Calculated properties

orthorhombic In2Ga2AlN5 (space group Imm2, orthorhombic), +2% (001) biaxial strain, out-of-plane dimension fixed; LDA; directionally averaged hole effective mass (harmonic mean) 0.240 mₑ
tetragonal Fe3PtNi2 (space group P4/mmm, tetragonal); PET-OMat-S (machine-learned potential); ΔH_f -0.09 eV/atom
orthorhombic MoTi2Al6 (space group C222, orthorhombic); SCAN; ΔH_f -0.18 eV/atom
trigonal Pb2CdSeTe2 (space group P3m1, trigonal), at 3 GPa; HSE; calculated min. direct gap 1.021 eV
BaMg2Bi2 (space group P-3m1); GGA-PBEsol; average volume per atom 33.3 Å³/atom [observed: volume 33.63 Å³/atom (diffraction)]
tetragonal SrSc2ZrO6 (space group P4/mmm, tetragonal); GGA-PBEsol (remark: doubtful); directionally averaged hole effective mass (harmonic mean) 0.966 mₑ
orthorhombic LiCaCu4 (space group Cmmm, orthorhombic), biaxial ε_∥ = +1.5%, (100) plane; GGA-PBE; mean density of states in a window of roughly ±0.2 eV centred on E_F 0.395 states/eV per atom; energy difference ΔE with respect to the unstrained lattice 1.810 meV per atom; mean in-plane stress σ_∥ (positive = tensile) 1.228 GPa
ZrTaCSi (space group R3m), at 8 GPa; GGA-PBE; lattice parameter a 3.179 Å; length of lattice vector c 19.87 Å; volumetric mass density 8.946 g/cm³; average nearest-neighbor distance 2.329 Å; minimum first-shell coordination distance d_min of Zr 2.268 Å; longest Zr–neighbour distance in the first coordination sphere 2.268 Å